Sc3BiO6 (R32), R3 order with 38% unlike pairs; DFT-PBEsol (remark: doubtful); mean electron effective mass 1.28 electron masses
silicon dioxide (I4/mmm), at 12 GPa; DFT-PBEsol; volume 16.3 Å³ per atom [observed: SiO2 (P3221) at ambient pressure: volume 12.55 Å³/atom (diffraction)]
TiWAs2 (Imm2), +0.5% biaxial strain in the (010) plane; DFT-PBEsol; lattice constant a 3.346 Å; lattice constant b 3.372 Å; lattice constant c 11.45 Å; density 9.808 g/cm³; mean distance to the nearest neighbour 2.540 Å; shortest distance from As to its first shell of neighbours 2.534 Å
cubic perovskite NiAgF3; MACE-MPA-0 (machine-learned potential); volume 12.9 Å³ per atom
Ti2AgCu (P4mm), +1.12% shear strain between [001] and [100]; DFT-PBE; density of states within about 0.2 eV of the Fermi level 0.611 states/eV per atom; mean Fermi velocity 3.596 10⁵ m/s; energy relative to the unstrained cell 0.514 meV/atom; shear stress 0.921 GPa
In2GaSb3 (Imm2); DFT (r2SCAN); volume 33.0 Å³ per atom
LiLaIn6 (P4/mmm), +3% uniaxial strain along [110]; DFT-PBEsol (remark: doubtful: the k-mesh, or the interpolation on it, may be too coarse; without LO-TO splitting); highest zone-center phonon frequency 226 cm⁻¹
K2Au2GeSe4 (Fddd), on the lattice of K2Ag2GeSe4; DFT-PBEsol; calculated band gap 0.85 eV
MoReS3Se (P3m1), +0.5% biaxial strain in the (0001) plane; PBE+D3(BJ); volume 17.6 Å³ per atom
NaSmS2 (R-3m); DFT-PBE; net magnetic moment 1.25 μB per atom
CdMgTe2 (P3m1); PET-OMAD-S (machine-learned potential); volume 33.8 Å³ per atom
Hg2ZnSe3 (C2); r2SCAN+D3(BJ) (remark: doubtful: it includes the strain energy of another functional's geometry); formation energy -0.41 eV per atom
BaErFe4O7 (P1); PBE+U; formation energy -2.27 eV per atom
ScNbMnCo (P4mm), on the lattice of ScVMnCo; DFT (LDA); calculated band gap 0.00 eV
orthorhombic platinum silicide (Pnma); DFT-PBE (remark: doubtful: it includes the strain energy of another functional's geometry); formation energy -0.66 eV per atom [observed: formation enthalpy -120 kJ/mol (298.15 K)]
HfTi6C7 (R-3m), at 4 GPa; DFT-PBE; change in volume -1.567 %
YTi2TaO8 (I-4m2); MACE-MPA-0 (machine-learned potential); formation energy -3.15 eV per atom
W3ReSe8 (P-6m2), at 3 GPa; DFT (LDA) (remark: doubtful: the average over energy may be far from the value at the Fermi level itself, and can even change the other way); density of states within about 0.4 eV of the Fermi level 0.237 states/eV per atom
Sn5Si3C4 (Pm), on the lattice of Ge5Si3C4; DFT-PBE; mean distance to the nearest neighbour 1.934 Å; mean distance from the Sn site to its first shell of neighbours 2.145 Å
MnFe6Co (P4/mmm), -1.5% biaxial strain in the (001) plane; PET-OMat-S (machine-learned potential); volume 11.2 Å³ per atom
chalcopyrite magnesium silicon phosphide (I-42d), -1.5% biaxial strain in the (001) plane; DFT-PBE; strain normal to the (001) plane 2.168 %
SrCu2As2 (P-3m1); optB88-vdW; density of states within about 0.2 eV of the Fermi level 0.670 states/eV per atom
InGaN2 (R3m); PET-OMat-S (machine-learned potential); formation energy -0.17 eV per atom
lithium aluminum selenide (R3m); r2SCANh; calculated band gap 1.93 eV [observed: LiAlSe2 (Pna21): band gap 3.6 eV (powder, optical band gap)]